Calculations on HfLi2Sr2Se5 (space group C2/m) with PET-MAD-S 1.6 (machine-learned potential) (remark: without LO-TO splitting) yield an ω_max(Γ) of 409 cm-1.
Calculations on CaF2 (space group Fm-3m) (-1% uniaxial strain along [110]) with r2SCAN+D4 (remark: without LO-TO splitting) yield an ω_max(Γ) of 336 cm-1. Experiment gives unstrained CaF2 (fluorite, Fm-3m) a highest zone-centre phonon of 323 cm⁻¹ (single crystal, 300 K, Raman spectroscopy).
Calculations on RuTa5 (space group C2/m) (under uniaxial strain of +1.5% in the [010] direction) with PBEsol (remark: without LO-TO splitting) yield an ω_max(Γ) of 205 cm-1.
Calculations on Pb5SrTe6 (space group C2/m) (in the unit cell of SrSn5Te6) with PBEsol (remark: without LO-TO splitting) yield an ω_max(Γ) of 140 cm-1.
With PBEsol, we obtain for BaCa3CdTe5 (space group Cm) (remark: without LO-TO splitting) an ω_max(Γ) of 196 cm-1.
Calculations on Li3H2F (space group Immm) with HSE06 (remark: without LO-TO splitting) yield an ω_max(Γ) of 1037 cm-1.
Calculations on BaSnS3 (space group R-3c) with r2SCAN (remark: without LO-TO splitting) yield an ω_max(Γ) of 343 cm-1.
Calculations on GaNb5 (space group P2/m) (under uniaxial strain of +0.75% in the [100] direction) with PBEsol (remark: doubtful: it relaxed to a cell whose proportions differ from the given one's by over 8%; without LO-TO splitting) yield an ω_max(Γ) of 240 cm-1.
With PBEsol, we obtain for ZrHfGe (space group P4/nmm) (remark: without LO-TO splitting) an ω_max(Γ) of 226 cm-1.
Calculations on BaInAl2Ge (space group Imm2) with PBEsol (remark: without LO-TO splitting) yield an ω_max(Γ) of 302 cm-1.
Calculations on RbKBr2 (space group R-3m) with LDA (remark: without LO-TO splitting) yield an ω_max(Γ) of 137 cm-1.
Calculations on NiSn (space group P63/mmc) (-0.75% uniaxial strain along [0001]) with WC (remark: without LO-TO splitting) yield an ω_max(Γ) of 297 cm-1.
With PET-OMat-S+D3(BJ) (machine-learned potential), we obtain for PtSn2Zr2S10 (space group P-3m1) (at 1.5 GPa) (remark: without LO-TO splitting) an ω_max(Γ) of 372 cm-1.
Calculations on GaIn3Se4 (space group R3m) (under uniaxial strain of +0.8% in the [11-20] direction) with MACE-MPA-0+D3(BJ) (machine-learned potential) (remark: without LO-TO splitting) yield an ω_max(Γ) of 251 cm-1.
With AM05, we obtain for ZnLiAsO4 (space group I-4) (remark: without LO-TO splitting) an ω_max(Γ) of 744 cm-1.
Calculations on β-GaSe (space group P63/mmc) (+2% (10-10) biaxial strain, out-of-plane dimension fixed) with HSE06+D3 (remark: without LO-TO splitting) yield an ω_max(Γ) of 307 cm-1. Experiment gives unstrained GaSe (hexagonal layered (beta), P63/mmc) a highest zone-centre phonon of 306.4 cm⁻¹ (single crystal, Raman scattering).
Calculations on Al4GaN5 (space group Immm) (under uniaxial strain of +3% in the [010] direction) with r2SCAN (remark: without LO-TO splitting) yield an ω_max(Γ) of 813 cm-1.
Calculations on AlTe (space group P-3m1) with LDA (remark: without LO-TO splitting) yield an ω_max(Γ) of 437 cm-1.
Calculations on Ni3PtO6 (space group R3) ((0001) in-plane biaxial strain of +2%) with r2SCAN (remark: without LO-TO splitting) yield an ω_max(Γ) of 618 cm-1.
With HSE06, we obtain for TlYSSe (space group P-6m2) (remark: without LO-TO splitting) an ω_max(Γ) of 287 cm-1.
Calculations on half-Heusler PtMgSb ((110) in-plane biaxial strain of +0.5%) with HSE06 (remark: without LO-TO splitting) yield an ω_max(Γ) of 240 cm-1.
Calculations on HgBeGe2P4 (space group I-4) with MACE-MPA-0 (machine-learned potential) (remark: without LO-TO splitting) yield an ω_max(Γ) of 495 cm-1.
With r2SCAN, we obtain for Al5GaN5As (space group R3) (remark: without LO-TO splitting) an ω_max(Γ) of 709 cm-1.
Calculations on CaSrGe (space group F-43m) with LDA (remark: without LO-TO splitting) yield an ω_max(Γ) of 159 cm-1.
With PBEsol, we obtain for PtSe (space group R3m) ((0001) in-plane biaxial strain of +1%) (remark: without LO-TO splitting) an ω_max(Γ) of 232 cm-1.
With HSE12s, we obtain for MgZnAl (space group I4mm) (remark: without LO-TO splitting) an ω_max(Γ) of 242 cm-1.
With PBEsol, we obtain for Cs2SeF4Cl2 (space group I4/m) (remark: without LO-TO splitting) an ω_max(Γ) of 487 cm-1.
With HISS, we obtain for GaSb (space group P42/mnm) (remark: without LO-TO splitting) an ω_max(Γ) of 246 cm-1. In experiments on GaSb (zinc blende, F-43m), the highest zone-centre phonon is 225.6 cm⁻¹ (Raman scattering).
Calculations on Rh5W3 (space group Amm2) (at 1.5 GPa) with PET-OMat-S (machine-learned potential) (remark: without LO-TO splitting) yield an ω_max(Γ) of 247 cm-1.
With rev-vdW-DF2, we obtain for RuB (space group P-6m2) (+2.4% biaxial strain in the (11-20) plane) (remark: without LO-TO splitting) an ω_max(Γ) of 505 cm-1.
With r2SCAN, we obtain for Cu3Si2 (space group R-3m) (remark: without LO-TO splitting) an ω_max(Γ) of 342 cm-1.
With PBEsol, we obtain for Cd2SrCs2S4 (space group C2/m) (in the unit cell of Cs2SrZn2S4) (remark: without LO-TO splitting) an ω_max(Γ) of 312 cm-1.